We ran DFT (PBE) on the (001) surface of rock-salt SnTe in Fm-3m (12.6 Å film) and found that its theoretical VBM–CBM gap is 0.38 eV. Experimentally, bulk SnTe (Fm-3m) has a band gap of 0.18 eV.
When a sheet of antimony trisulfide in R-3m (2-layer slab) is calculated with HSEsol, the theoretical VBM–CBM gap is 0.92 eV. Experiment gives bulk Sb2S3 (antimonite, Pnma) a band gap of 1.7 eV.
We ran PBE0 on In2PN in P-4m2 and found that its theoretical VBM–CBM gap is 0.00 eV.
We ran HSE06@PBE on a sheet of SnHfO3 in R-3 (number of layers: 1) and found that its theoretical VBM–CBM gap is 4.67 eV.
When HfZrSiGeO8 in I-4 is calculated with HSE06@PBE, the theoretical VBM–CBM gap is 6.12 eV.
When a sheet of FeI2 in P-3m1 (2 layers) is calculated with DFT (r2SCAN) (remark: not the ground state), the theoretical VBM–CBM gap is 0.00 eV.
We ran DFT (r2SCAN) on a (11-20)-oriented surface of MoSiC2 in P63mc (7.8 Å thick film) and found that its theoretical VBM–CBM gap is 0.00 eV.
We ran PBE+D3(BJ) on monoclinic indium monoselenide and found that its theoretical VBM–CBM gap is 0.54 eV. Experiment gives InSe (hexagonal) a band gap of 1.32 eV (30 K).
When a (11-20)-oriented surface of MgZnO2 in P3m1 (8.2 Å thick film) is calculated with hybrid DFT (HSE06), the theoretical VBM–CBM gap is 3.70 eV. When Mg0.5Zn0.5O (alloy) is measured, the band gap is 4.5 eV (film).
We ran HSE06+D3(BJ) on antifluorite Mg2Ge in Fm-3m and found that its theoretical VBM–CBM gap is 0.55 eV. As measured, Mg2Ge (Fm-3m) has a band gap of 0.54 eV (antifluorite, 298 K).
We ran DFT (PBEsol) on a (100)-oriented surface of orthorhombic palladium diselenide (9.5 Å thick film) and found that its theoretical VBM–CBM gap is 0.00 eV. Experimentally, bulk PdSe2 (Pbca) has a band gap of 0.4 eV (thermal gap).
We ran r2SCAN+D3(BJ) on tungsten trisulfide in P4/ncc and found that its theoretical VBM–CBM gap is 1.08 eV.
We ran DFT (PBEsol) on a (100)-oriented surface of LaPd2Sb2 in P4/nmm (6.9 Å thick film) and found that its theoretical VBM–CBM gap is 0.00 eV. In the lab, bulk LaPd2Sb2 (P4/nmm) shows a band gap of 0 eV (a metal, no gap).
When a (100) film of CsNa2BO3 (~9 Å thick, outermost O replaced by S) is calculated with RPBE, the theoretical VBM–CBM gap is 1.67 eV.
When CsRbScInF6 in F-43m is calculated with hybrid DFT (HSE06), the theoretical VBM–CBM gap is 5.03 eV.
When a (010)-oriented surface of titanium dioxide-II in Pbcn (11.0 Å thick film) is calculated with hybrid DFT (HSE06), the theoretical VBM–CBM gap is 4.12 eV. When TiO2 (Pbcn) is measured, the optical gap is 3.18 eV (nanostructure, roughly, taken as an indirect gap, at an unstated temperature, by EELS and diffuse reflectance, on a nanocrystalline powder).
When LiAgTaNbO6 in R3 is calculated with HSE06@PBE, the theoretical VBM–CBM gap is 4.12 eV.
We ran WC on indium monotelluride in I4/mcm and found that its theoretical VBM–CBM gap is 0.00 eV. When it is measured, the band gap is 0.22 eV (polycrystal, optical absorption).
When the (100) surface of orthorhombic ZnGeN2 in Pna21 (8.3 Å film) is calculated with DFT (PBE), the theoretical VBM–CBM gap is 1.09 eV. Experimentally, bulk ZnGeN2 (Pna21) has a band gap of 3.4 eV (direct).
We ran GLLB-SC on a sheet of 1T-PtS2 in P-3m1 (3 layers) and found that its theoretical VBM–CBM gap is 1.03 eV. As measured, PtS2 (1T layered, P-3m1) has a band gap of 1.03 eV (few layers, film, 3.8 nm, 77 K, STS).
We ran DFT (PBE) on a (001)-oriented surface of FeB-type hafnium monosilicide (10.4 Å thick film) and found that its theoretical VBM–CBM gap is 0.00 eV.
We ran PBE0@PBE on a (010)-oriented surface of baddeleyite (zirconia) (5.2 Å thick film) and found that its theoretical VBM–CBM gap is 4.31 eV. As measured, bulk ZrO2 (P21/c) has a band gap of 5.5 eV.
We ran HSE06@PBE on the (10-10) surface of wurtzite ZnTe in P63mc (7.4 Å film) and found that its theoretical VBM–CBM gap is 2.62 eV. In the lab, ZnTe (P63mc) shows a band gap of 2.3 eV (nanostructure, micro-photoluminescence of single nanowires at room temperature).
When In3AlN4 in P3m1 is calculated with DFT (PBEsol), the theoretical VBM–CBM gap is 0.22 eV.